r2SCAN+D3(BJ) run on VMo2S5Se (P3m1) finished: formation energy = -1.02 eV/atom
DFT (PBEsol) run on HfPtGe (P-62m) finished: lowest optical phonon at the zone centre (negative if imaginary) = 20.26 cm⁻¹
hybrid DFT (HSE06) run on BaSnF6 (R-3m) finished: calculated band gap = 7.50 eV
DFT (PBEsol) run on Li4BaP2 (R-3m) finished: bulk modulus = 42 GPa
TASK run on In2AsN (P4/mmm), at 8 GPa finished: density of states within about 0.2 eV of the Fermi level = 0.318 states/eV per atom, mean Fermi velocity = 5.367 10⁵ m/s
hybrid DFT (HSE06) run on Hf2CdC (R-3m) finished: volume = 17.6 Å³/atom
DFT (PBEsol) run on Sb3AlNAs3 (Cm), -1.5% biaxial strain in the (001) plane finished: lowest optical phonon at the zone centre (negative if imaginary) = 25.57 cm⁻¹
DFT (PBEsol) run on Ga4Al2As5Sb (P3m1) finished: formation energy = -0.27 eV/atom
r2SCAN-L run on HgBeZn2S2Se2 (P2) finished: hole mass (harmonic mean over directions) = 0.324 m_e, energy of mixing from HgZn3S2Se2 and HgBe3S2Se2 in the Cmm2 structure = -1.013 meV/atom
DFT (r2SCAN) run on BaCaAg2Bi2 (C2/m) finished: calculated band gap = 0.00 eV
DFT (PBEsol) run on VO2F (Imma), on the lattice of TaO2F finished: calculated band gap = 0.20 eV
DFT (PBEsol) run on KGaSn (P63/mmc) finished: transverse speed of sound in a polycrystal = 2.007 km/s, elastic Debye temperature = 207.2 K
DFT (PBEsol) run on Ga3Al2P2N3 (R3m) finished: elastic Debye temperature = 514.9 K
DFT (PBEsol) run on Hf2NbC2N (I4mm) finished: volume = 11.6 Å³/atom
SCAN+rVV10 run on Ba3Lu2O6 (I4/mmm) finished: hole mass (harmonic mean over directions) = 1.468 m_e
AM05 run on Au2Ni2AsP (P4mm) (remark: doubtful: it includes the strain energy of another functional's geometry) finished: formation energy = -0.09 eV/atom
DFT (r2SCAN) run on ScMnFeCo3 (R3m) finished: density of states within about 0.4 eV of the Fermi level = 0.656 states/eV per atom, spin polarisation near the Fermi level = -58.01 %, highest zone-centre vibration of the computed cell = 368.6 cm⁻¹, largest spin moment on one atom = 3.844 μB, energy of mixing from ScMnFe4 and ScMnCo4 in the F-43m structure = -53.12 meV/atom
hybrid DFT (HSE06) run on NiSi (Pmmn), +3.38% shear strain between [001] and [010] (remark: without LO-TO splitting) finished: highest zone-center phonon = 421 cm-1 [experiment: NiSi (Pnma): highest zone-centre phonon = 398 cm⁻¹ (film, Raman scattering at room temperature)]
PET-MAD-S 1.6 (machine-learned potential) run on CaLa2SiN (P4/mmm) finished: lowest optical phonon at the zone centre (negative if imaginary) = 60.47 cm⁻¹
PET-OMAD-S (machine-learned potential) run on CsRbHgGeSe4 (I-4) finished: formation energy = -0.68 eV/atom
mBEEF run on CuPt-ordered GaAlAs2 finished: volume = 22.9 Å³/atom
PET-OMAD-S (machine-learned potential) run on Ti5Pt3 (Im-3m) finished: lowest optical phonon at the zone centre (negative if imaginary) = -46.48 cm⁻¹
PET-OMAD-S (machine-learned potential) run on Ti2IrRhSb2 (P-4m2) finished: shear modulus (Hill average) = 46.81 GPa, Young's modulus (Hill average) = 126.3 GPa, highest zone-centre vibration of the computed cell = 271.4 cm⁻¹, energy of mixing from TiRhSb and TiIrSb in the F-43m structure = -0.738 meV/atom, Poisson's ratio (Hill average) = 0.349, longitudinal speed of sound in a polycrystal = 4.659 km/s
DD-r2SCANH+SOC run on GaNbO4 (C2/m), +3% biaxial strain in the (010) plane finished: calculated smallest direct gap = 6.553 eV